{"formula": "anatase (TiO2)", "xc": "GFN1-xTB (tight binding)", "V/N [Å³ per atom]": 10.2, "experiment": "volume = 11.36 Å³/atom (diffraction)"}
{"formula": "CeAuSn", "sg": "P63mc", "case": "+2% uniaxial strain along [0001], other dimensions held", "xc": "DFT (PBEsol)", "spin polarisation near the Fermi level [%]": 93.87, "largest on-site spin moment [μ_B]": 0.869, "E(ε) − E(0) [meV per atom]": 2.313, "uniaxial stress (tension positive) [GPa]": 1.615}
{"formula": "ScSi2NbO8", "sg": "I-4m2", "xc": "DFT-LDA", "remark": "doubtful: it includes the strain energy of another functional's geometry", "heat of formation [eV atom⁻¹]": -3.25}
{"formula": "PaOBr3", "sg": "C2/m, no. 12", "case": "+3.6% shear strain between [100] and [010]", "xc": "r2SCAN+D3(BJ)", "min. optical phonon freq. at Γ (imag. as negative) [cm-1]": 25.77}